DFT results

Within GGA-PBE, LiAuS2 (P1) is found to have an E_form of -0.41 eV per atom.
Within GGA-PBE, Ag₂HfWO₆ (C2) is found to have an avg. 1NN shell distance (Ag site) of 2.757 Å.
Mg₇Sn (P6̄m2) was studied in vdW-DF-cx, where its density of electronic states g(E) within roughly 0.2 eV on either side of the Fermi level equals 0.454 states/eV per atom.
Within GGA-PBEsol, Cr₄ZnSiC₂ (P6̄m2) (+0.8% biaxial strain in the (0001) plane) is found to have an a-axis lattice constant of 2.845 Å, a unit-cell parameter c of 12.11 Å, a theoretical density of 6.368 g cm⁻³, an average nearest-neighbor distance of 2.099 Å, a shortest C nearest-neighbour distance of 1.925 Å and a maximum distance from C to its first-shell neighbors of 1.978 Å.
Within rigid-ion Morse (force field), rock-salt MgO (-0.8% uniaxial strain along [111]) is found to have a volume per atom of 9.5 Å3/atom. In experiments on unstrained MgO (Fm-3m), the volume is 9.35 Å³/atom (300 K, diffraction).
Within GGA-PBEsol, TlBiS₂ (R3̄m) is found to have a theoretical density of 7.581 g cm⁻³, an average nearest-neighbor distance of 2.904 Å, an a-axis lattice constant of 4.085 Å, a unit-cell parameter c of 21.71 Å and a ⟨d⟩ from the Bi site to its 6 NNs of 2.830 Å. Measurements on it find a = 4.15 Å (rhombohedral).
InGa₃As₄ (Pm) was studied in SevenNet-0 (machine-learned potential), where its volume per atom equals 25.2 Å3/atom.
LiAgFeTe₂ (C2/m) (at 6 GPa) was studied in RPBE (remark: not the ground state), where its net magnetization equals 0.60 μB/atom.
Within SevenNet-l3i5 (machine-learned potential), MgZnSn₂O₆ (R3) is found to have an arithmetic mean of the Voigt and Reuss shear moduli of 56.55 GPa, an aggregate Young's modulus Y (VRH) of 149.7 GPa, a C11 of 264.8 GPa, a C12 of 122.9 GPa, a C13 of 79.20 GPa and a C33 of 202.6 GPa.
Within GGA-PBE, CdHgZn₂S₄ (P3m1) (+2.4% biaxial strain in the (0001) plane) is found to have a volume per atom of 23.9 Å3/atom.
Within GGA-PBEsol, Pb₂SeTe (R3̄m) is found to have a theoretical density of 8.367 g cm⁻³, an average nearest-neighbor distance of 3.102 Å, an a-axis lattice constant of 4.434 Å, a unit-cell parameter c of 21.71 Å and a ⟨d⟩ from the Pb site to its 6 NNs of 3.136 Å.
Within rigid-ion Morse (force field), Sn₃GeO₈ (Immm) is found to have a volume per atom of 11.3 Å3/atom.
TiGe (P4/nmm) (on the lattice of TiCu) was studied in DFT-LDA, where its DOS at E_F equals 1.050 states/eV per atom and its Fermi velocity averaged over the Fermi surface equals 3.532 10⁵ m/s.
InGaAsSb (Pmm2) (-1.2% biaxial strain in the (100) plane) was studied in PET-MAD-S 1.6 (machine-learned potential), where its volume per atom equals 28.2 Å3/atom.
Within r²SCAN, Ga2Al2PAs3 (P-4m2) (-1% biaxial strain in the (001) plane) is found to have a hole effective mass m_h* harmonically averaged over directions of 0.230 mₑ, an energy relative to the unstrained structure of 1.742 meV atom⁻¹ and an average in-plane stress (tensile positive) of -1.294 GPa.
Within AM05, tetragonal Mo₅Si₃ (-0.5% biaxial strain in the (001) plane) is found to have a volume per atom of 14.0 Å3/atom. In experiments on unstrained Mo5Si3 (I4/mcm), the volume is 14.17 Å³/atom (diffraction).
Within MACE-MPA-0+D3(BJ) (machine-learned potential), delta-HAlO₂ (Pnnm) is found to have a volume per atom of 7.0 Å3/atom. In the lab, HAlO2 (Pnma) shows a volume of 7.38 Å³/atom (diffraction).
Within rev-vdW-DF2, Ga2NP (P-6m2) is found to have a volume per atom of 17.9 Å3/atom.
PtNi₃Al₄ (P4/mmm) was studied in rSCAN (remark: doubtful: it includes the strain energy of another functional's geometry), where its E_form equals -0.75 eV per atom.
FePtPdNi (Pmmm) was studied in GGA-PBEsol, where its net magnetization equals 1.18 μB/atom.
GaAl₂N₃ (P3m1) (P3m1 order with 17% unlike pairs) was studied in HSE, where its calculated minimum vertical band gap equals 4.459 eV. When GaAl2N3 (alloy, P63mc) is measured, the band gap is 4.87 eV (film, optical transmittance and reflectance).
Within SevenNet-0 (machine-learned potential), KLaAu₄O₈ (I4̄) (+2% biaxial strain in the (001) plane, other dimensions held) is found to have an energy relative to the unstrained structure of 6.129 meV atom⁻¹ and an average in-plane stress (tensile positive) of 3.159 GPa.
Within GGA-PBE, WMoGe₂Si₂ (Amm2) is found to have an E_form of -0.20 eV per atom.
Within GGA-PBE, Pt₆GeSi₂ (P6̄2m) is found to have a density of electronic states g(E) within roughly 0.2 eV on either side of the Fermi level of 0.205 states/eV per atom.